{"compound": "V₄MnMo₃", "space_group": "P4/mmm, #123", "system": "P4/mmm order with 50% unlike pairs", "method": "r2SCAN-L", "density of states within about 0.4 eV of the Fermi level [states/eV per atom]": 0.728}
{"compound": "ZrS₃ (zirconium trisulphide)", "space_group": "P2₁/m, #11", "system": "-2.25% uniaxial strain along [001]", "experiment": "unstrained ZrS3 (P21/m): hole mass 0.87 m_e (along b, nano-ARPES)", "method": "rev-vdW-DF2", "hole mass (harmonic mean over directions) [m_e]": 0.691, "energy relative to the unstrained cell [meV/atom]": 1.825, "uniaxial stress, positive in tension [GPa]": -1.182}
{"compound": "ZnO", "space_group": "I4/m", "experiment": "ZnO (zincite, P63mc): density 5.6 g/cm³ (synthetic)", "method": "PBEsol", "lattice constant a [Å]": 8.214, "lattice constant c [Å]": 3.342, "density [g/cm³]": 4.795, "mean distance to the nearest neighbour [Å]": 1.900}
{"compound": "Zr₆GeSb", "space_group": "Pm3̄, #200", "method": "PBEsol", "volume [Å³/atom]": 20.6}
{"compound": "WMo6", "space_group": "C2/m", "method": "EAM (force field)", "volume [Å³/atom]": 15.7}
{"compound": "Sc₃IrZn₂", "space_group": "I4/mmm, #139", "system": "I4/mmm order with 67% unlike pairs", "method": "PET-OMat-S (machine-learned potential)", "shear modulus (Hill average) [GPa]": 43.77, "Young's modulus (Hill average) [GPa]": 114.0, "highest zone-centre vibration of the computed cell [cm⁻¹]": 257.3, "energy relative to the P4/mmm order [meV/atom]": -14.88, "Poisson's ratio (Hill average)": 0.303, "longitudinal speed of sound in a polycrystal [km/s]": 4.687}
{"compound": "SrMg₂Zn₂", "space_group": "I4/mmm, #139", "method": "LDA", "density of states within about 0.2 eV of the Fermi level [states/eV per atom]": 0.588}
{"compound": "PtAl", "space_group": "P63/mmc", "method": "PET-OMat-S (machine-learned potential)", "volume [Å³/atom]": 17.0}
{"compound": "WNb2O6", "space_group": "C222", "method": "MACE-MPA-0 (machine-learned potential)", "shear modulus (Hill average) [GPa]": 18.70, "Young's modulus (Hill average) [GPa]": 47.80, "Poisson's ratio (Hill average)": 0.278, "longitudinal speed of sound in a polycrystal [km/s]": 3.809, "transverse speed of sound in a polycrystal [km/s]": 2.113, "elastic Debye temperature [K]": 256.0}
{"compound": "La₄Pd₃Li", "space_group": "Pmm2, #25", "system": "on the lattice of La4Au3Li", "method": "PBEsol", "calculated band gap [eV]": 0.00}
{"compound": "W₃Pt₂", "space_group": "P6₃/mmc, #194", "method": "LDA", "calculated band gap [eV]": 0.00}
{"compound": "Ca₂Ni₆Cu₃Ag", "space_group": "Imm2, #44", "system": "-0.75% uniaxial strain along [001]", "method": "SOGGA", "volume [Å³/atom]": 13.9}